When chalcopyrite copper aluminum sulfide (I4̄2d) is calculated with rVV10, the E_form is -0.88 eV atom⁻¹. We ran rVV10 on delta-Ni₃Nb and found that its E_form is -0.31 eV atom⁻¹. As measured, it has a formation enthalpy of -127.2 kJ/mol, or -0.3296 eV/atom (powder, calorimetry). When Cs₅P₅Se₁₂ (P4̄) is calculated with HSEsol, the E_form is -0.71 eV atom⁻¹. When aluminum nitride (F4̄3m) is calculated with r²SCAN+rVV10, the E_form is -1.65 eV atom⁻¹. When AlN (P63mc) is measured, the formation enthalpy is -80 kcal/mol (291 K). We ran revPBE on Ti₂Sm₂O₅S₂ (I4/mmm) and found that its E_form is -2.76 eV atom⁻¹. When palmierite-type strontium orthophosphate is calculated with r²SCAN+rVV10, the E_form is -3.23 eV atom⁻¹. Experiment gives Sr3(PO4)2 (R-3m) a formation enthalpy of -987.3 kcal/mol (298 K). We ran r²SCAN+rVV10 on Mn₃B₄ (Immm) and found that its E_form is -0.42 eV atom⁻¹. In experiments on it, the formation enthalpy is -236.4 kJ/mol (orthorhombic, 298 K). We ran revTPSS on rock-salt rubidium iodide and found that its E_form is -1.58 eV atom⁻¹. As measured, it has a formation enthalpy of -81 kcal/mol (293 K). We ran HSE06 on AlB2-type LuB2 (P6/mmm) and found that its E_form is -0.68 eV atom⁻¹. We ran PBE on 1T-tin(IV) sulfide and found that its E_form is -0.39 eV atom⁻¹. When it is measured, the formation enthalpy is -167 kJ/mol (298 K). We ran BLYP on Sn₅Cu₆ (C2/c) and found that its E_form is 0.09 eV atom⁻¹. Measurements on it find a formation enthalpy of -77.4 kJ/mol, or -0.07293 eV/atom (η', 298 K). We ran vdW-DF-cx on α-IrV (Cmmm) and found that its E_form is -0.54 eV atom⁻¹. We ran PBE on L12 CrPt3 (Pm-3m) and found that its E_form is -0.25 eV atom⁻¹. When C15 V₂Hf (Fd3̄m) is calculated with optB86b-vdW, the E_form is 0.03 eV atom⁻¹. We ran vdW-DF2 on Ni2TiAl (Fm-3m) and found that its E_form is -0.62 eV atom⁻¹. When ferruccite (NaBF4) (Cmcm) is calculated with r²SCANh, the E_form is -3.22 eV atom⁻¹. As measured, it has a formation enthalpy of -1844.7 kJ/mol (298 K). We ran r²SCAN+D4 on In₄P₆S₁₈ (P2₁/c) and found that its E_form is -0.50 eV atom⁻¹. We ran BLYP on Cu₂La (P6/mmm) and found that its E_form is -0.36 eV atom⁻¹. We ran vdW-DF2 on L12 Rh₃Zr and found that its E_form is -0.71 eV atom⁻¹. We ran revPBE on antifluorite disodium oxide and found that its E_form is -1.10 eV atom⁻¹. Experiment gives it a formation enthalpy of -414.22 kJ/mol (298.15 K). We ran RPBE on EuKGeS₄ (P2₁) and found that its E_form is -1.07 eV atom⁻¹. We ran PBE on GaDy₄SbS₉ (Aea2) and found that its E_form is -1.55 eV atom⁻¹. When thortveitite-type Mn2P2O7 (C2/m) is calculated with PBEsol, the E_form is -1.98 eV atom⁻¹. When zinc-blende BeS (F-43m) is calculated with PBE0, the E_form is -1.20 eV atom⁻¹. In experiments on it, the formation enthalpy is -55.8 kcal/mol (298 K).